First-principles data

Cr5Ge3 in I4/mcm, no. 140; r²SCAN; thermal expansion coefficient along the a axis at room temperature: 16.8 ppm/K; thermal expansion coefficient along the b axis at room temperature: 16.8 ppm/K; lattice thermal expansion coefficient (1/c)(dc/dT) at room temperature: 21.0 ppm/K
FeB-type PtY in Pnma, no. 62; r²SCAN; thermal expansion coefficient along the a axis at room temperature: 9.7 ppm/K; thermal expansion coefficient along the b axis at room temperature: 3.6 ppm/K; lattice thermal expansion coefficient (1/c)(dc/dT) at room temperature: 16.6 ppm/K
hexagonal Ge2Sb2Te5 in P-3m1; r2SCAN+rVV10; thermal expansion coefficient along the a axis at room temperature: 10.5 ppm/K; thermal expansion coefficient along the b axis at room temperature: 10.5 ppm/K; lattice thermal expansion coefficient (1/c)(dc/dT) at room temperature: 31.0 ppm/K; vs experiment: Ge2Sb2Te5 (phase not stated): linear thermal expansion coefficient 23.5 10⁻⁶/K (300 to 900 K)
α-MoB; r²SCAN; thermal expansion coefficient along the a axis at room temperature: 6.0 ppm/K; thermal expansion coefficient along the b axis at room temperature: 6.0 ppm/K; lattice thermal expansion coefficient (1/c)(dc/dT) at room temperature: 4.5 ppm/K
Sn2Y in Cmcm, no. 63; r²SCAN; thermal expansion coefficient along the a axis at room temperature: 16.6 ppm/K; thermal expansion coefficient along the b axis at room temperature: 14.7 ppm/K; lattice thermal expansion coefficient (1/c)(dc/dT) at room temperature: 11.9 ppm/K
Ti5Si4 in Pnma, no. 62; r²SCAN; thermal expansion coefficient along the a axis at room temperature: 7.5 ppm/K; thermal expansion coefficient along the b axis at room temperature: 8.5 ppm/K; lattice thermal expansion coefficient (1/c)(dc/dT) at room temperature: 8.3 ppm/K
Hf2S in P63/mmc; r²SCAN; thermal expansion coefficient along the a axis at room temperature: 5.4 ppm/K; thermal expansion coefficient along the b axis at room temperature: 5.4 ppm/K; lattice thermal expansion coefficient (1/c)(dc/dT) at room temperature: 9.5 ppm/K
MoBa2O5 in Pna2_1, no. 33; r²SCAN; thermal expansion coefficient along the a axis at room temperature: 25.0 ppm/K; thermal expansion coefficient along the b axis at room temperature: 5.0 ppm/K; lattice thermal expansion coefficient (1/c)(dc/dT) at room temperature: 16.5 ppm/K
wolframite-type WMgO4; r²SCAN; thermal expansion coefficient along the a axis at room temperature: 8.5 ppm/K; thermal expansion coefficient along the b axis at room temperature: 7.4 ppm/K; lattice thermal expansion coefficient (1/c)(dc/dT) at room temperature: 6.6 ppm/K; vs experiment: linear thermal expansion coefficient 8.26 10⁻⁶/K (along b, 303 to 873 K, high-temperature powder XRD)
MoP in P-6m2, no. 187; r²SCAN; thermal expansion coefficient along the a axis at room temperature: 5.5 ppm/K; thermal expansion coefficient along the b axis at room temperature: 5.5 ppm/K; lattice thermal expansion coefficient (1/c)(dc/dT) at room temperature: 5.5 ppm/K
CoMo2B2 in Immm, no. 71; r²SCAN; thermal expansion coefficient along the a axis at room temperature: 5.1 ppm/K; thermal expansion coefficient along the b axis at room temperature: 5.7 ppm/K; lattice thermal expansion coefficient (1/c)(dc/dT) at room temperature: 6.6 ppm/K
ScY7O12 in C2/c, no. 15; r²SCAN; thermal expansion coefficient along the a axis at room temperature: 6.7 ppm/K; thermal expansion coefficient along the b axis at room temperature: 6.7 ppm/K; lattice thermal expansion coefficient (1/c)(dc/dT) at room temperature: 7.1 ppm/K